Calculated properties

Al4N3P (Cm) | SOGGA11 | mean atomic volume: 12.5 Å³ per atom
B2PAs (#115), +0.75% equibiaxial strain in (100) | DFT-r2SCAN | mean atomic volume: 12.8 Å³ per atom
Li2H6PtO6 (P-3) | MACE-MPA-0+D3(BJ) (machine-learned potential) | mean atomic volume: 7.4 Å³ per atom
MnWF6 (R-3) | DFT-r2SCAN | mean atomic volume: 16.7 Å³ per atom
SiS2 (silicon(IV) sulfide) (#58) | vdW-DF-C09 | mean atomic volume: 17.0 Å³ per atom; vs experimental value: SiS2 (I-42d): volume = 21.34 Å³/atom (diffraction)
ordered HgBe2S1.5Se1.5 (#156) | DFT-HSE06 | mean atomic volume: 19.2 Å³ per atom
Nb8Cu3Ag (I4mm) | PET-OMAD-S (machine-learned potential) | mean atomic volume: 16.1 Å³ per atom
Sn3SSeTe (#107) | DFT-r2SCAN | mean atomic volume: 28.8 Å³ per atom
TiRhAg2 (#139), at a pressure of 4.5 GPa | HISS | mean atomic volume: 15.1 Å³ per atom
NbRu2RhAl2 (#99) | SOGGA | mean atomic volume: 13.9 Å³ per atom
SrCa2Zn (#123) | HSE12s | mean atomic volume: 37.6 Å³ per atom
AuZn2Ga (#123) | DFT-HSE06 | mean atomic volume: 16.2 Å³ per atom
NiPtAg2O4 (#10) | BEEF-vdW | mean atomic volume: 13.6 Å³ per atom
LiCN (lithium cyanide) (#160) | PET-OMat-S (machine-learned potential) | mean atomic volume: 14.5 Å³ per atom; vs experimental value: LiCN (Pnma): volume = 17.69 Å³/atom (diffraction)
HfRh2Zn (#225) | rVV10 | mean atomic volume: 15.8 Å³ per atom
ordered RbNaSe0.5Te0.5 (#99) | r2SCAN0 | mean atomic volume: 33.8 Å³ per atom
Ti3TaN (#221) | DFT-PBEsol | mean atomic volume: 14.1 Å³ per atom
YSc2Al6 (#191) | DFT-PBEsol | mean atomic volume: 18.9 Å³ per atom
LuNi2B2C (I4/mmm) | DFT (LDA) | mean atomic volume: 10.0 Å³ per atom
wolframite-type nickel(II) molybdate | DFT-PBEsol (remark: not the ground state) | mean atomic volume: 10.2 Å³ per atom
CaZr2TeO8 (#65) | HISS | mean atomic volume: 12.6 Å³ per atom
Sr2TlInBr5Cl (#1) | MACE-MPA-0 (machine-learned potential) | mean atomic volume: 39.5 Å³ per atom
Sc3VO4Cl4 (#42) | r2SCAN+D3(BJ)-ATM | mean atomic volume: 18.0 Å³ per atom
TaNb2W3C3 (#156) | PET-OMat-S (machine-learned potential) | mean atomic volume: 13.4 Å³ per atom